Formula; Space group; System; Method; Remark; Result; observed
PbFCl-type BaFCl; -; -; PBE0@PBE; -; theoretical smallest direct gap 7.658 eV; -
tetragonal PbTiO3; P4mm; -; PBE; -; "lattice constant a 3.842 Å; lattice constant c 4.761 Å; density 7.162 g/cm³; mean distance to the nearest neighbour 1.993 Å; shortest distance from Pb to its first shell of neighbours 2.488 Å; longest distance from Pb to its first shell of neighbours 2.488 Å"; a = 3.904, c = 4.152 Å (tetragonal perovskite, 300 K), density = 7.82 g/cm³ (macedonite, tetragonal, natural mineral)
GdBSiO₅; P3₁21; -; PBE+U; -; volume 11.0 Å³ per atom; -
Si-I; -; -; LDA; -; volume 19.6 Å³ per atom; volume = 20.02 Å³/atom (diffraction)
TiF; Fm3̄m; at a pressure of 10 GPa; LDA; -; volume 10.4 Å³ per atom; -
Y₂GeO₅; C2/c; -; PBE; -; volume 14.6 Å³ per atom; volume = 14.09 Å³/atom (300 K, diffraction)
Zr₄C₃N; R3̄m; -; r2SCAN+rVV10; -; density of states within about 0.2 eV of the Fermi level 0.154 states/eV per atom; -
CoNi₂B₃; C2/m; at a pressure of 3 GPa; r2SCAN; -; "longest distance from B to its first shell of neighbours 1.807 Å; change in volume -1.011 %"; -
γ-Si3N4; Fd-3m; -; GLLB-SC; doubtful; hole mass (harmonic mean over directions) 0.793 m_e; -
WGeSi; I4mm; biaxially strained by +2% in the (001) plane; PET-OMat-S (machine-learned potential); -; volume 15.0 Å³ per atom; -
cubic SrTiO3; Pm-3m; +2.4% biaxial strain in the (001) plane; rigid-ion Morse (force field); -; "energy relative to the unstrained cell 10.33 meV/atom; mean in-plane stress, positive in tension 5.495 GPa"; -
Al₂NP; R3m; -; MS2; -; theoretical band gap 0.00 eV; -
HfTaAlC; P3̄m1; -; SCAN; -; theoretical band gap 0.00 eV; -
orthorhombic CdSnO₃; -; -; PBE; doubtful: it includes the strain energy of another functional's geometry; energy relative to the C2/m structure -47.24 meV/atom; -
In2TiAlSbAs3; Cm; -; PBEsol; -; "density of states within about 0.2 eV of the Fermi level 0.389 states/eV per atom; spin polarisation near the Fermi level 82.39 %; largest spin moment on one atom 0.756 μB"; -
ScAsSe₂Te; R3m; -; PBE+D3(BJ); -; volume 24.0 Å³ per atom; -
rocksalt NaF; Fm3̄m; -; LDA; -; "shear modulus (Hill average) 36.95 GPa; Young's modulus (Hill average) 92.50 GPa; elastic constant C11 135.8 GPa; elastic constant C12 25.25 GPa; elastic constant C44 28.06 GPa"; shear modulus = 31 GPa (cubic, polycrystal, 293 K), Young's modulus = 79.01 GPa (single crystal), C11 = 97 GPa (cubic, single crystal, 298 K), C12 = 24.59 GPa (300 K), C44 = 28.22 GPa (cubic, single crystal, 300 K)
CoNi₃Si₄; Pmc2₁; biaxially strained by +1.6% in the (001) plane; SevenNet-l3i5 (machine-learned potential); -; volume 12.3 Å³ per atom; -
TiOF; R3̄m; biaxially strained by -1% in the (0001) plane; PBEsol; -; magnetic moment 0.33 μB per atom; -
cubic ZrO2; Fm-3m; -; MACE-MPA-0 (machine-learned potential); without LO-TO splitting; highest zone-center phonon 537 cm⁻¹; ZrO2 (monoclinic, P21/c): highest zone-centre phonon = 757 cm⁻¹ (highest Raman-active mode, Raman spectroscopy)
ordered ZrGe₀.₇₅Sn₀.₂₅; P3m1; +2.4% biaxial strain parallel to (0001), zero out-of-plane strain; PBEsol; -; "mean distance to the nearest neighbour 2.723 Å; shortest distance from Zr to its first shell of neighbours 2.739 Å; longest distance from Zr to its first shell of neighbours 3.654 Å"; -
cubic diamond (C); -; -; LAK; without LO-TO splitting; highest zone-center phonon 1339 cm⁻¹; highest zone-centre phonon = 1332 cm⁻¹ (diamond, single crystal, Raman)
ordered TiSi₀.₅Ge₀.₅O₄; Immm; +1.5% biaxial strain parallel to (001), zero out-of-plane strain; PBEsol; -; electron effective mass 0.61 electron masses; -
VNbC₂; P6̄m2; biaxially strained by -4.5% in the (0001) plane; PBE; -; volume 9.8 Å³ per atom; -